First-principles data

| formula | space group | system | theory | remark | volume [Å³/atom] | expt. |
|---|---|---|---|---|---|---|
| AlN | F-43m | - | PET-MAD-S 1.6 (machine-learned potential) | - | 10 | AlN (P63mc): volume = 10.43 Å³/atom (diffraction) |
| Na6AsPSe8 | P-4 | +1.5% biaxial strain in the (001) plane | MACE-MPA-0 (machine-learned potential) | doubtful | 26 | - |
| Y3AlO6 | Cm | - | PBE | - | 13 | - |
| Sc2In2GaN5 | R3m | -1% biaxial strain in the (0001) plane | PBEsol | - | 11 | - |